Calculated properties

Task: estimate the r2SCAN0 result for β-Si3N4 (P63/m) (at 3 GPa).
Answer: calculated smallest direct gap 7.200 eV
Experimentally, Si3N4 (γ, spinel, Fd-3m) at ambient pressure has a band gap of 5.05 eV.

Task: estimate the DFT-LDA result for CsLaTe2 (R-3m).
Answer: calculated smallest direct gap 1.807 eV

Task: estimate the AM05 result for Cs2PtCl6 (Fm-3m).
Answer: calculated smallest direct gap 1.968 eV
Measurements on it find an optical gap of 2.16 eV (powder).

Q: What does GW (G₀W₀@PBE) give for HT-CoLiO2?
A: The calculated smallest direct gap is 1.878 eV.

Q: What does HSE06@PBE give for La<sub>5</sub>YO<sub>9</sub> (R3) ((0001) in-plane biaxial strain of +3.6%, no out-of-plane cell relaxation)?
A: The calculated smallest direct gap is 5.524 eV.

Q: What does BLYP give for ordered SnSi<sub>0.5</sub>Ge<sub>1.5</sub>N<sub>4</sub> (Cm)?
A: The calculated smallest direct gap is 1.183 eV.

Task: estimate the GGA-PBEsol result for ordered GaAs<sub>0.5</sub>P<sub>0.5</sub> (Cm).
Answer: calculated smallest direct gap 0.939 eV
Measurements on GaAs0.5P0.5 (alloy, F-43m) find a smallest direct gap of 2.04 eV (polycrystal, 1e+17 carriers per cm³, 300 K, electroreflectance).

Q: What does HSE06@PBE give for NaLiSbNbS<sub>6</sub> (R3) (+4.5% uniaxial deformation along [0001])?
A: The calculated smallest direct gap is 1.340 eV.